When LaZr2Ir2 (I4/mmm) is calculated with PET-MAD-S 1.6 (machine-learned potential), the lowest zone-center optical phonon frequency (negative if imaginary) is 58.57 cm⁻¹.

When CdPbSn2Te4 (cadmium lead tin telluride) (No. 10) (constrained to the MgPbSn2Te4 lattice) is calculated with DFT-PBEsol, the D(E) averaged from about 0.2 eV below to about 0.2 eV above EF is 0.157 states/eV per atom.

We ran DFT (r2SCAN) on Li2TlInI4 (P2/m) and found that its avg. NN distance at the Li site (6 neighbors) is 3.073 Å.

We ran CHGNet 0.3.0 (machine-learned potential) on zinc monoxide (No. 108) ((110) plane strained biaxially by -3%) and found that its energy relative to the unstrained structure is 13.75 meV per atom and its mean in-plane stress (negative in compression) is -5.419 GPa.

When the Hf-Zr-Ni-Ru compound Hf2Zr4Ni5Ru (No. 107) is calculated with DFT-PBEsol (remark: doubtful: the cell and its end members may not have kept one structure), the ΔE_mix vs. P4/mmm HfZr2Ru3 and P4/mmm HfZr2Ni3 is 12.78 meV per atom.

We ran DFT (r2SCAN) on V3Te2 (I4/mmm) and found that its D(E) averaged from about 0.2 eV below to about 0.2 eV above EF is 0.740 states/eV per atom.

We ran mBEEF on Y2Ni8SnGe (yttrium nickel tin germanide) (No. 71) and found that its D(E) averaged from about 0.4 eV below to about 0.4 eV above EF is 0.688 states/eV per atom.

When Sr2La2Ag2SeS5 (Cm) is calculated with PBEsol+D3(BJ) (remark: doubtful: it includes the strain energy of another functional's geometry), the ΔE_mix vs. C2/m SrLaAgSe3 and C2/m SrLaAgS3 is 9.402 meV per atom.

We ran G0W0+BSE on Sr4HfGe3O12 (No. 2) and found that its n_BSE(589 nm) is 1.970.

When the Ba-Mg-Ag compound Ba3MgAg2 (No. 123) is calculated with DFT (LDA), the D(E) averaged from about 0.2 eV below to about 0.2 eV above EF is 1.029 states/eV per atom.

We ran DFT (r2SCAN) on In3Ga3Sb2As3P (No. 8) (remark: doubtful: the gap is so narrow that the bands may be crossed or inverted) and found that its calculated bandgap energy is 0.06 eV.

When Li2YBiTe4 (P2/m) is calculated with hybrid DFT (HSE06), the calculated bandgap energy is 1.78 eV.

When Cs2K2ZnBiP (No. 160) is calculated with rSCAN (remark: doubtful: it includes the strain energy of another functional's geometry), the ΔE_mix vs. R-3m Cs2K2ZnP2 and R-3m Cs2K2ZnBi2 is 11.93 meV per atom.

When KAgTe (potassium silver telluride) (No. 129) is calculated with TPSSh, the calculated smallest valence-to-conduction band gap at the same k-point is 1.484 eV.

We ran DFT-PBEsol on Rb3K2AgBiSb (No. 160) (remark: doubtful) and found that its low-frequency dielectric constant is 14.4.

We ran DFT-PBEsol on SiO2 (R32) (at 5 GPa) and found that its average volume per atom is 14.7 Å³/atom. Experiment gives SiO2 (P3121) at ambient pressure a volume of 12.58 Å³/atom (diffraction).